DFT-HSE06 gives Hg2MgTe5Zn2 (Imm2, orthorhombic) a theoretical electronic band gap of 1.1 eV.
LDA+SOC predicts that 2H-S2W (P6_3/mmc, hexagonal) (applied [1-100]–[0001] shear of +3.6%) has a theoretical electronic band gap of 1.0 eV. Experimentally, unstrained S2W (2H, P63/mmc) has a band gap of 1.35 eV.
HSE12 predicts that chalcopyrite InLiSe2 has a theoretical electronic band gap of 2.9 eV. When InLiSe2 (Pna21) is measured, the band gap is 2.86 eV.
DFT-HSE06 gives CSi (P3m1, trigonal) (uniaxially strained by +2% along [1-100]) a theoretical electronic band gap of 2.5 eV. Measurements on unstrained CSi (6H, P63mc) find a band gap of 3.02 eV (298 K).
DFT (LDA) predicts that Mo3S8V (Pmm2, orthorhombic) has a theoretical electronic band gap of 0.0 eV.
revTPSS predicts that WRu2Pt (Amm2) has a theoretical electronic band gap of 0.0 eV.
HSE06+D3(BJ) predicts that SbSe2 (P63/mmc) has a theoretical electronic band gap of 0.0 eV.
DFT-HSE06 predicts that Cu3Au-type Ni3Sn (+2.4% strain along [001], no Poisson relaxation) has a theoretical electronic band gap of 0.0 eV. In experiments on unstrained Ni3Sn (P63/mmc), the band gap is 0 eV (a metal, no gap).
r²SCAN+D3(BJ) gives InTe (Fm-3m) a theoretical electronic band gap of 0.0 eV. In the lab, InTe (tetragonal TlSe-type, I4/mcm) shows a band gap of 0.4 eV (77 K, scanning tunnelling spectroscopy).
TASK gives MgO4Sr (C2, monoclinic) (+1.5% (100) biaxial strain, out-of-plane dimension fixed) a theoretical electronic band gap of 4.4 eV.
DFT-HSE06 gives MgLu3Rh3Zn2 (Amm2) a theoretical electronic band gap of 0.0 eV.
MS1 gives Ca2Cu2O2S2Zn (I4/mmm, tetragonal) (+3% (100) biaxial strain, out-of-plane dimension fixed) a theoretical electronic band gap of 0.9 eV.
DFT-r2SCAN gives AuBi2F8 (C2/m, monoclinic) a theoretical electronic band gap of 0.0 eV.
DFT-HSE06 predicts that Al5AsN3P (Imm2, orthorhombic) has a theoretical electronic band gap of 0.5 eV.
TASK predicts that B2MgSe4 (I4/m, tetragonal) has a theoretical electronic band gap of 2.2 eV.
HSE06+D3 gives Se2Si (Ibam, orthorhombic) (uniaxially strained by +1.5% along [100]) a theoretical electronic band gap of 3.0 eV. In the lab, unstrained Se2Si (phase not stated) shows a band gap of 2.4 eV.
PBE0 gives CdPb2Se4Sn (P3m1, trigonal) (lattice fixed to that of Pb2CdZnSe4) a theoretical electronic band gap of 1.6 eV.
DFT-HSE06 predicts that HgMgS2 (C2/c, monoclinic) has a theoretical electronic band gap of 2.9 eV.
DFT-HSE06 gives Cl4PbRb2 (C2/m, monoclinic) a theoretical electronic band gap of 4.3 eV.
DFT-HSE06 predicts that B4Fe4PdPt (P4/m, tetragonal) (FM state) has a theoretical electronic band gap of 0.0 eV.
r²SCAN+D3(BJ) gives AsFO (Cc, monoclinic) ((100) plane strained biaxially by +1%) a theoretical electronic band gap of 4.7 eV.
PBEsol0 predicts that AgCdGaTe3 (Cc, monoclinic) has a theoretical electronic band gap of 1.4 eV.
DFT-PBEsol gives SrMnPtAs2 (F222) a theoretical electronic band gap of 0.0 eV.
optB86b-vdW predicts that Hf2OSn (Cc, monoclinic) has a theoretical electronic band gap of 0.0 eV.
DFT-PBEsol predicts that Se2Sn2TiZr (P4mm, tetragonal) (at a pressure of 3 GPa) has a theoretical electronic band gap of 0.0 eV.
optB88-vdW gives Mg4SSn2Te5 (P3m1, trigonal) a theoretical electronic band gap of 0.0 eV.
HSE12s gives Cd6Zn (R-3, rhombohedral) a theoretical electronic band gap of 0.0 eV.
PBEsol+SOC gives O4Rb3Rh (I4/mmm, tetragonal) a theoretical electronic band gap of 0.0 eV.
HISS predicts that Al15Ge5La3O37 (Cc, monoclinic) has a theoretical electronic band gap of 5.1 eV.
DD-r²SCANH gives AgInSe2 (P4_2/m, tetragonal) (uniaxially strained by -0.5% along [100]) a theoretical electronic band gap of 4.0 eV. Experimentally, unstrained AgInSe2 (I-42d) has a band gap of 1.18 eV.
DFT (LDA) predicts that Mg5PbSSe5 (R3, rhombohedral) has a theoretical electronic band gap of 1.4 eV.
mBEEF predicts that BrCl5Cs2Sn (I4mm, tetragonal) has a theoretical electronic band gap of 2.9 eV.